zinc-blende GaAs / PET-OMAD-S (machine-learned potential) / G_Hill: 37.59 GPa / isotropic Young's modulus in the Voigt–Reuss–Hill (VRH) scheme: 94.23 GPa / elastic stiffness c11: 97.14 GPa / elastic stiffness c12: 46.93 GPa / elastic stiffness c44: 49.27 GPa / polycrystalline Poisson's ratio ν (Hill average): 0.253 [measured: shear modulus = 46.6 GPa, Young's modulus = 116 GPa, C11 = 118.77 GPa (β-ZnS type, single crystal, 298 K), C12 = 54 GPa, C44 = 59.4 GPa (at room temperature, on a single crystal), Poisson's ratio = 0.24]
Sb4 Se3 (space group R-3m), uniaxially strained by -2% along [1-100] / optPBE-vdW / lowest zone-center optical phonon frequency (negative if imaginary): 25.33 cm^-1
Pd1 Sn2 (space group Fm-3m) / PET-OMAD-S (machine-learned potential) / average volume per atom: 22.3 A^3/atom [measured: Pd1 Sn2 (I41/acd): volume = 21.37 Å³/atom (diffraction)]
ordered Cs0.5K0.5LiTe (space group P-3m1) / r2SCAN-L (remark: doubtful: the cell isn't fully relaxed) / average volume per atom: 33.3 A^3/atom
ordered Cd0.25Hg0.25Zn0.5Te (space group Cm) / Stillinger-Weber (force field) / bulk modulus: 48 GPa
Bi1 Ca2 Mg1 N1 (space group P4/mmm) / PBEsol (remark: without LO-TO splitting) / highest Γ-point phonon frequency: 411 cm^-1
Rh1 Sn1 Ta1 (space group F-43m), (001) plane strained biaxially by +4.5% / PBE0 / theoretical VBM–CBM gap: 1.85 eV
Hf1 O8 P2 Sr1 (space group P-3) / HSE06 / theoretical VBM–CBM gap: 6.03 eV
ordered GaP0.2As0.2Sb0.6 (space group R3m), (10-10)-plane biaxial strain: +1.6%, cell clamped out of plane / PET-OMAD-S (machine-learned potential) / strain energy: 5.215 meV per atom / average in-plane stress (tensile positive): 1.985 GPa
Hf1 Mg1 N2 (space group R-3m), at 10 GPa / r2SCAN / average volume per atom: 10.6 A^3/atom
Al2 B3 N5 (space group R3m), at 20 GPa / r2SCAN / unit-cell edge length a: 2.726 Å / lattice parameter c: 33.64 Å / theoretical density: 3.600 g/cc / average nearest-neighbor distance ⟨d_NN⟩: 1.594 Å / minimum first-shell distance around N: 1.498 Å / d_max from N to its first coordination shell: 1.836 Å
ordered Ga0.5Al0.5BN2 (space group Amm2), (001) plane strained biaxially by -1.5% / r2SCAN / strain energy: 6.281 meV per atom / average in-plane stress (tensile positive): -7.894 GPa
Co2 In1 Mn1 (space group Fm-3m) / PBEsol / theoretical VBM–CBM gap: 0.00 eV
ordered Mg0.25Zn0.75Se0.5Te0.5 (space group P3m1), at 8 GPa / PBEsol (remark: without LO-TO splitting) / highest Γ-point phonon frequency: 363 cm^-1
In5N2PAs2 (space group R3m), +1.6% biaxial strain in the (0001) plane / HSE06 / near-Fermi-level density of states (DOS, window half-width ≈ 0.2 eV): 0.061 states/eV per atom / strain energy: 4.684 meV per atom / average in-plane stress (tensile positive): 2.095 GPa
O1 Te3 Zn4 (space group P-43m) / PBEsol / near-Fermi-level density of states (DOS, window half-width ≈ 0.4 eV): 0.304 states/eV per atom